Calculated properties

ReSSe, sheet by SevenNet-l3i5 (machine-learned potential) => mean in-plane Young's modulus of the sheet 37.53 N/m
BaSrHfPbO6 (F-43m) by PBE (remark: doubtful: it includes the strain energy of another functional's geometry) => formation energy -2.46 eV per atom
NaYbSe2 (R-3m), -1% uniaxial strain along [1-100] by PBE => lowest optical phonon at the zone centre (negative if imaginary) 102.4 cm⁻¹
CoPd (Pm-3m, #221) by PBEsol => density 10.65 g/cm³, mean distance to the nearest neighbour 2.558 Å, lattice constant a 2.954 Å, mean distance from the Pd site to its 8 nearest neighbours 2.558 Å
AlN, sheet by rSCAN => electron affinity 2.22 eV
KPb2AsF2 (P-6m2), at 2 GPa by HSE06@PBE => theoretical band gap 0.53 eV
Na3Sb (trisodium antimonide) (Pmm2, #25), +2.4% uniaxial strain along [010], other dimensions held by r2SCAN => mean distance to the nearest neighbour 3.284 Å, shortest distance from Na to its first shell of neighbours 3.230 Å, longest distance from Na to its first shell of neighbours 3.753 Å
BaCaVO4 (I4mm), +1.5% biaxial strain in the (100) plane by PBEsol => magnetic moment 0.12 μB per atom
SiO2 (silicon dioxide) (Pna21, #33), +0.8% uniaxial strain along [001] by non-SCC DFTB (tight binding) (remark: without LO-TO splitting) => highest zone-center phonon 1179 cm⁻¹; vs measured: unstrained SiO2 (P42/mnm): highest zone-centre phonon = 966.2 cm⁻¹ (Raman)
TaW3S7Se (P3m1) by revTPSS => density of states within about 0.4 eV of the Fermi level 0.194 states/eV per atom
RuIr (P4/mmm, #123), +0.75% biaxial strain in the (001) plane by PW91 => density of states within about 0.2 eV of the Fermi level 0.971 states/eV per atom, mean Fermi velocity 6.604 10⁵ m/s, energy relative to the unstrained cell 2.760 meV/atom, mean in-plane stress, positive in tension 4.342 GPa
YSc2AlN4 (Pmm2, #25) by PBEsol => lattice constant a 3.170 Å, lattice constant b 4.545 Å, lattice constant c 6.350 Å, density 4.752 g/cm³, mean distance to the nearest neighbour 2.197 Å
CaTiMoO6 (P312, #149), -2% uniaxial strain along [0001] by r2SCAN => energy relative to the unstrained cell 1.836 meV/atom, uniaxial stress, positive in tension -1.996 GPa
Hf6O (P-31m, #162) by WC => formation energy -0.85 eV per atom
ordered Ba0.5Ca0.5ZrO3 (Cmcm, #63) by PBE => volume 14.2 Å³ per atom
CV2 (P-3m1), +2.25% biaxial strain in the (0001) plane by PBEsol => strain normal to the (0001) plane -1.002 %
LuAl3O6 (R3, #146) by r2SCAN => formation energy -3.42 eV per atom
ordered Ga0.5Al0.5P (P-4m2, #115), -0.8% uniaxial strain along [100] by PBE => volume 20.8 Å³ per atom
Mn2AsP2 (P63/mmc, #194), on the lattice of Mn2SbP2 by rev-vdW-DF2 => magnetic moment 0.79 μB per atom
CuGaS2 (copper gallium disulfide) (R-3m, #166), -3% biaxial strain in the (0001) plane by r2SCAN => volume 15.0 Å³ per atom; vs measured: unstrained CuGaS2 (I-42d): volume = 18.72 Å³/atom (diffraction)
ordered In0.25Ga0.25Al0.5N (I-42m, #121), +4.5% shear strain between [100] and [001] by HSE06@PBE => theoretical band gap 2.87 eV
GaAlO3 (R3c), at 5 GPa by PBEsol => change in volume -2.071 %
In2Si2O7 (indium pyrosilicate) (Fd-3m, #227), on the lattice of In2Ge2O7 by HSE06@PBE => theoretical smallest direct gap 3.353 eV
rhombohedral LaAlO3 (R-3c), +1.5% uniaxial strain along [11-20] by MACE-MPA-0 (machine-learned potential) => lowest optical phonon at the zone centre (negative if imaginary) 37.05 cm⁻¹